Simulation summary

## orthorhombic SnZn$_4$Se$_5$ in Imm2, -0.5% isotropic strain within the (001) plane
DFT-PBEsol results
remark: doubtful
⟨ε$_∞$⟩: 8.661
long-wavelength index of refraction (isotropic average): 2.943

## CdMg2S2Se in Cmc21
DFT-PBEsol results
compression modulus: 55 GPa

## Zr2Mo3N5 in P-6m2
PET-MAD-S 1.6 (machine-learned potential) results
remark: without LO-TO splitting
highest Γ-point phonon frequency: 604 1/cm

## tetragonal CsInSe$_2$ in I$\bar{4}$m2
DFT (LDA) results
enthalpy of formation: -0.91 eV atom⁻¹

## V2IrRh5 in I4/mmm
DFT (r2SCAN) results
enthalpy of formation: -0.44 eV atom⁻¹

## YHfRuIr in I4/mmm
MACE-MPA-0 (machine-learned potential) results
v$_t$ (polycrystal): 2.265 km/s
Debye temperature Θ$_D$ from the average sound velocity: 285.1 K

## orthorhombic ordered In$_{0.8}$Al$_{0.2}$Sb in Imm2
B3LYP results
computed minimum direct band gap: 0.671 eV

## beta-Al2TiO5 in Cmcm
DFT (r2SCAN) results
largest O–ligand distance in the first coordination shell: 2.142 angstrom

## orthorhombic magnesium orthogermanate in Imma, +1% strain applied along the [001] axis
DFT-PBEsol results
remark: without LO-TO splitting
highest Γ-point phonon frequency: 770 1/cm
measured: unstrained Mg2GeO4 (Fd-3m): highest zone-centre phonon = 777 cm⁻¹ (powder, Raman)

## BeZnTe2 in P-4m2, -0.75% uniaxial strain along [001]
DFT (r2SCAN) results
volume: 25.5 Å^3/atom

## Mg3SSe2 in Immm, -2% biaxial strain in the (001) plane
WC results
computed minimum direct band gap: 1.836 eV

## NiAl in Pmmn
TPSS results
electronic DOS in a window of about ±0.2 eV centered on the Fermi energy: 0.568 states/eV per atom
average Fermi velocity: 4.529 10⁵ m/s

## tetragonal barium digermanide in I4$_1$/amd, at the lattice parameters of BaSi$_2$
PBEsol+SOC results
electronic DOS in a window of about ±0.2 eV centered on the Fermi energy: 0.321 states/eV per atom

## tetragonal MnGaGe in P4/nmm, -1.2% isotropic strain within the (100) plane
HISS results
remark: doubtful
volume: 17.4 Å^3/atom

## tetragonal Sc$_2$TiRh$_3$ in P4/mmm
DFT (r2SCAN) results
ρ$_{0λ}$ along c: 8.308 10⁻¹⁶ Ω m²

## Pt2S3Te in P3m1
DFT (r2SCAN) results
electronic DOS in a window of about ±0.2 eV centered on the Fermi energy: 0.129 states/eV per atom

## SnGe2Si5 in P3m1
DFT-PBEsol results
electronic DOS in a window of about ±0.2 eV centered on the Fermi energy: 0.138 states/eV per atom

## tetragonal SrRuIrSi$_2$ in I$\bar{4}$m2
DFT (r2SCAN) results
volume: 18.1 Å^3/atom

## orthorhombic Rb$_3$AuI$_4$ in Cmmm
DFT-PBEsol results
reciprocal of the direction-averaged inverse hole effective mass: 1.171 m_e
Voigt–Reuss–Hill shear modulus: 3.06 GPa
Hill Young's modulus E$_H$: 7.97 GPa
isotropic Poisson ratio (VRH): 0.302
polycrystalline longitudinal sound velocity: 1.598 km/s

## AuSiAs in R3m
OFR2 results
electron effective mass m*: 0.17 m_e

## tetragonal Ir$_3$Ga$_2$Al in P4/mmm
r²SCAN-L results
electronic DOS in a window of about ±0.2 eV centered on the Fermi energy: 0.406 states/eV per atom

## rhombohedral GeSb$_2$S$_4$ in R$\bar{3}$m, -3% isotropic strain within the (0001) plane
rVV10 results
remark: without LO-TO splitting
highest Γ-point phonon frequency: 292 1/cm

## cubic palladium silicide in Fm$\bar{3}$m
MACE-MPA-0 (machine-learned potential) results
enthalpy of formation: -0.63 eV atom⁻¹
measured: Pd2Si (P-62m): formation enthalpy = -240.2 kJ/mol

## orthorhombic scandium monosilicide in Pnma, at the lattice parameters of TiSi
DFT (r2SCAN) results
intrinsic resistivity at 300 K: 14.0 μΩ·cm
measured: unstrained ScSi (Cmcm): resistivity = 30 μΩ cm (293 K)

## tetragonal IrCu in I4$_1$/amd, at the lattice parameters of IrRh
DFT-PBEsol results
electronic DOS in a window of about ±0.2 eV centered on the Fermi energy: 1.049 states/eV per atom
average Fermi velocity: 2.744 10⁵ m/s
intraband plasma frequency ω$_p$ (isotropic average): 4.460 eV
Drude ħω_p (ab-plane component): 4.710 eV
unscreened plasma frequency along c: 3.910 eV
ρ × λ (directional average): 9.212 10⁻¹⁶ Ω m²

## chalcopyrite ZnGeSb$_2$ in I$\bar{4}$2d, -3% isotropic strain within the (001) plane
DFT (r2SCAN) results
volume: 27.5 Å^3/atom

## orthorhombic tin dioxide in Pbca
rev-vdW-DF2 results
computed minimum direct band gap: 0.946 eV
measured: SnO2 (P42/mnm): band gap = 3.5 eV (n-type electrode)

## orthorhombic TaNi$_5$ in Cmmm
DFT (r2SCAN) results
unit cell dimension a: 3.596 angstrom
unit cell dimension b: 10.60 angstrom
unit-cell parameter c: 3.615 angstrom
ρ: 11.43 g/cc
average nearest-neighbor distance: 2.492 angstrom

## cubic TiRhCu$_4$ in F$\bar{4}$3m
PET-OMAD-S (machine-learned potential) results
compression modulus: 180 GPa

## rhombohedral Zn$_3$C in R$\bar{3}$m
PET-OMat-S (machine-learned potential) results
C11: 94.97 GPa
C12: 32.35 GPa
C13: 32.98 GPa
C33: 73.07 GPa
C44: -2.32 GPa

## orthorhombic Ti$_3$NbNi$_2$ in Fmm2
DFT-PBEsol results
enthalpy of formation: -0.28 eV atom⁻¹

## monoclinic HfTiCN in P2/m
HISS results
computed energy band gap: 0.00 eV